## hexagonal Ge3C [P-6m2, hexagonal]
PET-OMat-S (machine-learned potential) results
arithmetic mean of the Voigt and Reuss shear moduli: 41.38 GPa
isotropic Young's modulus in the Voigt–Reuss–Hill (VRH) scheme: 101.1 GPa
elastic tensor component C11: 98.87 GPa
elastic tensor component C12: 15.66 GPa
elastic tensor component C13: 44.14 GPa
elastic tensor component C33: 179.9 GPa

## tetragonal Ba2ScTaO6 [P4/mmm, tetragonal], +1.5% strain along [100], no Poisson relaxation
DFT-PBE results
calculated band gap: 1.19 eV
lab value: unstrained Ba2ScTaO6 (Fm-3m): band gap 4.66 eV (powder, diffuse reflectance)

## InTaO4 [Cmmm], +2% biaxial strain in the (100) plane, other dimensions held
DFT-PBE results
mean distance to the closest neighbouring atom: 2.038 angstrom
min. In–1NN distance: 2.157 angstrom
longest In–neighbour distance in the first coordination sphere: 2.346 angstrom

## tetragonal Ca2ZrTiO6 [P4/mmm, tetragonal]
SevenNet-l3i5 (machine-learned potential) results
elastic tensor component C44: 69.11 GPa
Poisson's ratio from the Hill-averaged bulk and shear moduli: 0.278
isotropic aggregate VP: 8.403 km s⁻¹
shear sound speed (polycrystalline): 4.660 km s⁻¹
Debye temperature from elastic constants: 655.8 K

## tetragonal Li2SrTa2O7 [I4/mmm, tetragonal]
DFT (LDA) results
min. optical phonon freq. at Γ (imag. as negative): 71.40 cm^-1

## monoclinic Pb4ICl7 [Pm, monoclinic]
DFT (LDA) results
K0: 34 GPa

## rhombohedral BaFe2HfO6 [R3, rhombohedral], biaxially strained by +1% in the (10-10) plane
DFT-PBE results
calculated band gap: 0.86 eV

## orthorhombic Hf2MoCN2 [Imm2, orthorhombic]
PET-OMat-S (machine-learned potential) results
arithmetic mean of the Voigt and Reuss shear moduli: 138.6 GPa
isotropic Young's modulus in the Voigt–Reuss–Hill (VRH) scheme: 352.3 GPa
Poisson's ratio from the Hill-averaged bulk and shear moduli: 0.271
isotropic aggregate VP: 6.083 km s⁻¹
shear sound speed (polycrystalline): 3.408 km s⁻¹
Debye temperature from elastic constants: 501.2 K

## rhombohedral K4ZnP2 [R-3m, rhombohedral]
HSE06@PBE results
calculated min. direct gap: 1.764 eV

## Ba2TiSnO6 [Fm-3m]
DFT-PBE results
calculated min. direct gap: 3.008 eV

## SnSi9 [I-4m2]
SevenNet-l3i5 (machine-learned potential) results
ΔHf: 0.07 eV atom⁻¹

## orthorhombic Pt4GeSi3 [Cmc21, orthorhombic]
DFT-PBE results
cell volume per atom: 15.9 A^3/atom

## tetragonal Cr2Tl [I4/mmm, tetragonal], biaxially strained by +1.5% in the (001) plane
PET-MAD-S 1.6 (machine-learned potential) results
remark: without LO-TO splitting
highest-frequency Γ mode without LO–TO splitting: 290 cm^-1

## cubic perovskite potassium magnesium fluoride
HSE06@PBE results
calculated band gap: 9.56 eV

## triclinic YNbO4 (yttrium niobate) [P-1, triclinic]
DFT-PBE results
remark: doubtful: it includes the strain energy of another functional's geometry
ΔHf: -3.13 eV atom⁻¹

## tetragonal Sr2TiNbO6 [P4/mmm, tetragonal]
DFT-PBEsol results
K0: 186 GPa

## PtNiSi2 [Pmn21]
PET-OMat-S (machine-learned potential) results
cell volume per atom: 13.8 A^3/atom

## rhombohedral CsNiCl3 (cesium nickel chloride) [R-3m, rhombohedral]
DFT-PBEsol results
ΔHf: -1.20 eV atom⁻¹

## RuCoNiAl3 [P4mm]
DFT-PBE results
cell volume per atom: 12.5 A^3/atom

## tetragonal CdGa2O4 (cadmium gallate) [I-4, tetragonal]
DFT-r2SCAN results
conduction-band effective mass: 0.28 m0

## trigonal Sb2TeSe [P3m1, trigonal], biaxially strained by +1% in the (0001) plane
PBE+D3(BJ) results
strain energy per atom: 1.367 meV per atom
direction-averaged in-plane stress σip (positive for tension): 0.765 GPa

## orthorhombic In2GaSb3 [Imm2, orthorhombic]
optB88-vdW results
remark: without LO-TO splitting
highest-frequency Γ mode without LO–TO splitting: 210 cm^-1

## monoclinic LuYTa2O8 [C2, monoclinic]
revPBE results
remark: doubtful: it includes the strain energy of another functional's geometry
ΔHf: -3.17 eV atom⁻¹

## monoclinic GaAlSe3 [C2/m, monoclinic]
DFT-r2SCAN results
Se-site bond distance averaged over the first neighbor shell: 2.509 angstrom